1. ordered Ba1.5Sr0.5Ag2S3 (space group Cm, no. 8): DFT-PBEsol lowest q = 0 optical phonon frequency ν_opt (minus sign if imaginary) 41.68 cm^-1
2. BiSbTe2Br2 (space group Pm, no. 6), lattice parameters set to BiSbTe2I2 values: rVV10 lowest q = 0 optical phonon frequency ν_opt (minus sign if imaginary) 41.13 cm^-1
3. LaCoGa5 (space group P4/mmm, no. 123): DFT-PBEsol ρ 7.189 g/cc, mean nearest-neighbour distance 2.634 Å, unit-cell parameter a 4.268 Å, cell length c 6.930 Å, avg. 1NN shell distance (Ga site) 2.773 Å
4. α-Ti (space group P63/mmc, no. 194), -1% axial strain in the [0001] direction: DFT (LDA) electronic density of states near the Fermi level (within about 0.2 eV) 1.135 states/eV per atom, average Fermi velocity 2.689 10⁵ m/s, strain-induced change in total energy 0.624 meV per atom, tension-positive uniaxial stress -1.485 GPa
5. SrCaAgP (space group F-43m, no. 216): PET-OMAD-S (machine-learned potential) E_f -0.65 eV per atom
6. WTi2C2Si (space group P63/mmc): PET-OMat-S (machine-learned potential) lowest q = 0 optical phonon frequency ν_opt (minus sign if imaginary) 59.01 cm^-1
7. Li5Se (space group P-62m): DFT-PBEsol (remark: without LO-TO splitting) highest Γ-point phonon frequency 420 cm^-1
8. Mg5CdS2Se2Te2 (space group P1, no. 1): DFT-PBEsol computed E_gap 1.62 eV
9. PrNiB2 (space group Amm2, no. 38), lattice parameters set to PrNiC2 values: DFT-r2SCAN largest on-site spin moment 1.808 μ_B
10. GaNbO4 (space group I-4, no. 82): mBEEF effective mass of electrons 0.79 m0
11. ordered Rb0.25K0.75BrF (space group Amm2, no. 38): DFT-PBEsol effective mass of electrons 1.00 m0
12. LaNiAl (space group C2/m, no. 12): LAK (remark: doubtful: it includes the strain energy of another functional's geometry) E_f -0.49 eV per atom
13. Be2SSe (space group P-4m2), at 1.5 GPa: DFT-r2SCAN (remark: without LO-TO splitting) highest Γ-point phonon frequency 642 cm^-1
14. HfNi2Cu (space group I-4m2, no. 119): DFT-HSE06 computed E_gap 0.00 eV
15. GaAlNSb (space group Cc, no. 9): DFT-PBEsol θ_D^el 378.8 K
16. Zr2Zn3Ga (space group Pmm2, no. 25): SevenNet-0 (machine-learned potential) lowest q = 0 optical phonon frequency ν_opt (minus sign if imaginary) 69.26 cm^-1
17. ordered CuS0.5Te0.5 (space group R3m, no. 160): BEEF-vdW electronic density of states near the Fermi level (within about 0.2 eV) 0.800 states/eV per atom
18. BaSr2As2 (space group P-3m1, no. 164): DFT (LDA) single-crystal elastic constant C44 28.71 GPa, frequency of the highest optical mode at Γ in the computed cell 160.7 cm^-1, VRH Poisson's ratio 0.302, polycrystalline P-wave velocity 3.112 km s⁻¹, transverse wave speed c_T in a polycrystalline solid 1.657 km s⁻¹, θ_D^el 171.0 K
19. Ti2TaAlC2 (space group P63mc, no. 186): DFT-HSE06 computed E_gap 0.00 eV
20. ordered GaP0.2Sb0.8 (space group I-4, no. 82): DFT-PBEsol single-crystal elastic constant C13 40.75 GPa, single-crystal elastic constant C33 90.17 GPa, single-crystal elastic constant C44 43.77 GPa, VRH Poisson's ratio 0.247, Vickers hardness predicted by an empirical model 5.245 GPa, polycrystalline P-wave velocity 4.368 km s⁻¹
21. TiNbWAl (space group P4mm, no. 99): DFT-PBEsol compression modulus 171 GPa
22. SrAg6F8 (space group R-3, no. 148): DFT-HSE06 computed E_g (direct) 2.546 eV
23. zinc-blende ZnSe, biaxially strained by -1% in the (110) plane: DFT (LDA) mean atomic volume 21.2 Å^3/atom; vs expt.: unstrained ZnSe (F-43m): volume 22.76 Å³/atom (diffraction)
24. LiFeBr4 (space group I-4, no. 82): r²SCAN+rVV10 (remark: doubtful: it relaxed to a cell whose proportions differ from the given one's by over 8%) largest on-site spin moment 3.860 μ_B
25. Ba2CrNbSO5 (space group I4mm, no. 107): DFT-PBEsol (remark: not the ground state) net spin moment 0.30 μ_B/atom
26. Zr2CoSi2 (space group C2/m, no. 12), -2% axial strain in the [100] direction: GAM electronic density of states near the Fermi level (within about 0.2 eV) 0.648 states/eV per atom, strain-induced change in total energy 5.454 meV per atom, tension-positive uniaxial stress -5.613 GPa
27. AuRhO2 (space group P63/mmc, no. 194): optB88-vdW lowest q = 0 optical phonon frequency ν_opt (minus sign if imaginary) 42.88 cm^-1
28. AgSnSb (space group F-43m), +2.25% uniaxial strain along [001], other dimensions held: PET-OMat-S+D3(BJ) (machine-learned potential) strain-induced change in total energy 3.311 meV per atom, tension-positive uniaxial stress 1.702 GPa
29. ordered Co2Ge0.5Si0.5 (space group P4/mmm, no. 123): DFT-PBEsol net spin moment 0.19 μ_B/atom
30. baddeleyite-type TiO2: DD-RSH-CAM computed E_gap 4.66 eV; vs expt.: TiO2 (TiO2(B)): band gap 3.0 eV (n-type)
31. ordered KI0.25Cl1.75 (space group P1, no. 1): DFT-r2SCAN (remark: doubtful) effective mass of electrons 1.39 m0
32. MgGeSe2 (space group P-3m1, no. 164): DFT-r2SCAN harmonic mean of the directional hole effective masses 0.757 m0